ordered Nb3Se0.5S1.5 (space group Amm2, #38) by MS-B86bl => computed band gap 0.0 eV
wolframite-type MgMoO4 (space group P2/c), (010) surface, 5.7 Å film by PBEsol => computed band gap 3.2 eV [experiment: bulk MgMoO4 (C2/m): band gap 4.97 eV (single crystal, optical absorption edge)]
SrAg2Te2 (space group I4/mmm, #139) by HSE06 => computed band gap 1.3 eV
ZrTiSn (space group I4/mmm, #139), (100) slab, d_slab = 7.9 Å by HISS => computed band gap 0.0 eV
Pd5SnTe2 (space group I4/mmm, #139) by PBEsol+DMFT => computed band gap 0.0 eV
Zr2ZnIn (space group I4/mmm, #139), (100) slab, d_slab = 8.7 Å by LDA => computed band gap 0.0 eV
BaHfS3 (space group R-3c, #167), (10-10) slab, d_slab = 8.1 Å by HSE06 => computed band gap 2.9 eV
Ba3HfZr2P6 (space group C2/m, #12) by PBEsol => computed band gap 0.0 eV
V2W (space group P63/mmc, #194), (10-10) slab, d_slab = 8.5 Å by LDA => computed band gap 0.0 eV
MgTiAuAg (space group F-43m, #216), (110) slab, d_slab = 4.6 Å by r2SCAN => computed band gap 0.0 eV
Li4SrBi2 (space group R-3m), (10-10) surface, 6.9 Å film by HSE12 => computed band gap 0.0 eV
Mg3BN3 (space group P4/mmm), (110) surface, 8.7 Å film by HSE12s => computed band gap 1.6 eV